Simulation summary

When Ga1 N1 Ti6(10-11) surface (space group R-3, No. 148) (half a plane of Ga termination above Ti) is calculated with DFT-r2SCAN, the electron work function is 3.9 eV.
When Cu1 P1 Zr4(001) surface (space group P4/mcc, No. 124) (CuP termination above 4 Zr) is calculated with DFT-r2SCAN, the electron work function is 4.3 eV.
We ran DFT-r2SCAN on B2 PdAl(100) surface (half a plane of Al termination above Pd) and found that its electron work function is 3.8 eV.
When Cu4 Ge4 Sc3(100) surface (space group Immm, No. 71) (Cu4 Ge4 Sc3 termination above Cu4 Ge4 Sc3) is calculated with DFT-r2SCAN, the electron work function is 4.3 eV.
We ran DFT-r2SCAN on the (001) surface of La2Rh5B4 (space group Fmmm) (ending in half a plane of Rh over La) and found that its electron work function is 3.6 eV.
We ran DFT-r2SCAN on As1 Ir1 La1(001) surface (space group I4_1md, No. 109) (half a plane of La termination above Ir) and found that its electron work function is 2.5 eV.
When Au1 Nb1(111) surface (space group Cmme, No. 67) (Au termination above Nb) is calculated with DFT-r2SCAN, the electron work function is 4.7 eV.
When the (100) surface of Hf4TiN5 (space group I4/m) (ending in HfN over HfN and TiN) is calculated with DFT-r2SCAN, the electron work function is 2.7 eV.
We ran DFT-r2SCAN on Ba1 Co1 Mn1 O5 Y1(010) surface (space group Pm, No. 6) (BaYO2 termination above CoMnO3) and found that its electron work function is 1.6 eV.
We ran DFT-r2SCAN on Ca1 Rh2 Y1 Zn1(101) surface (space group Imm2, No. 44) (Y termination above 2 Rh) and found that its electron work function is 2.6 eV.
When Co3 Fe1(100) surface (space group P4/mmm, No. 123) (2 Co termination above FeCo) is calculated with DFT-r2SCAN, the electron work function is 4.5 eV.
When Al1 La1(110) surface (space group Cmcm, No. 63) (La termination above La) is calculated with DFT-r2SCAN, the electron work function is 2.6 eV.
When the (11-20) surface of La2Mn3Cu9P7 (space group P-6) (ending in Cu (out of MnCu) over Cu) is calculated with DFT-r2SCAN, the electron work function is 4.3 eV.
We ran DFT-r2SCAN on the (001) surface of FeGaAl (space group Pmmm) (ending in Al over FeGa) and found that its electron work function is 4.6 eV.
When the (210) surface of InTe (space group Pm-3m) (ending in half a plane of Te over In) is calculated with r2SCAN+rVV10, the electron work function is 5.0 eV.
We ran DFT-r2SCAN on B4 Fe3 Mn1(001) surface (space group Pm, No. 6) (Fe termination above B, B, Fe and Mn) and found that its electron work function is 3.8 eV.
We ran DFT-r2SCAN on Bi3 O7 Pt1(010) surface (space group C222_1, No. 20) (half a plane of O termination above 2 Bi, half a plane of O and 4 O) and found that its electron work function is 5.8 eV.
We ran DFT-r2SCAN on In4 Pd2 Y5(110) surface (space group Pbam, No. 55) (2 In termination above Pd) and found that its electron work function is 4.0 eV.
When Te1 Ti3(110) surface (space group I-4, No. 82) (Ti termination above Ti and Ti) is calculated with DFT-r2SCAN, the electron work function is 3.3 eV.
When the (100) surface of ZrCu4Ag (space group F-43m) (ending in Ag over 2 Cu) is calculated with DFT-r2SCAN, the electron work function is 4.4 eV.
When the (100) surface of Th6Mg23 (space group Fm-3m) (ending in half a plane of Mg over Th) is calculated with DFT-r2SCAN, the electron work function is 3.5 eV.
When ordered NiGe0.5Si0.5(010) surface (space group Pmc2_1, No. 26) (Ge termination above Ni) is calculated with DFT-r2SCAN, the electron work function is 4.6 eV.
We ran DFT-r2SCAN on As4 S3 Si1 Y8(0001) surface (space group R-3m, No. 166) (4 Y termination above 4 As) and found that its electron work function is 3.8 eV.
When V1 W3(100) surface (space group Fm-3m, No. 225) (2 W termination above VW) is calculated with DFT-r2SCAN, the electron work function is 4.2 eV.
When Be12 Mo1(110) surface (space group I4/mmm, No. 139) (2 Be termination above 2 Be and MoBe2) is calculated with DFT-r2SCAN, the electron work function is 4.5 eV.
When the (100) surface of Sr2YRh4Sn3 (space group P-4m2) (ending in SrRh2Sn2 over SrYRh2Sn) is calculated with DFT-r2SCAN, the electron work function is 3.6 eV.
When mu-Ta7Fe6(01-12) surface (half a plane of Ta termination above Ta and Fe) is calculated with DFT-r2SCAN, the electron work function is 4.0 eV.
We ran DFT-r2SCAN on cubic Laves phase YRh2(100) surface (half a plane of Y termination above 2 Rh) and found that its electron work function is 3.6 eV.
We ran DFT-r2SCAN on Dy1 P5(10-1) surface (space group P2_1/m, No. 11) (2 P termination above DyP2) and found that its electron work function is 5.0 eV.
Experimentally, Ge2 Sb2 Te5 (metastable rock salt, Fm-3m) has a work function of 5.1 eV (film, (111) face, laser photoemission). When Ge2 Sb2 Te5(20-1) surface (space group Cm, No. 8) (half a plane of Te termination above Sb) is calculated with r2SCAN+rVV10, the electron work function is 4.6 eV.
We ran DFT-r2SCAN on La1 O6 Pt1 Sr2(001) surface (space group P2_1/c, No. 14) (O termination above 2 Sr) and found that its electron work function is 3.7 eV.
When the (110) surface of stannite Cu2HgSnSe4 (space group I-42m) (ending in Cu2Se2 over HgSnSe2) is calculated with DFT-r2SCAN, the electron work function is 5.4 eV.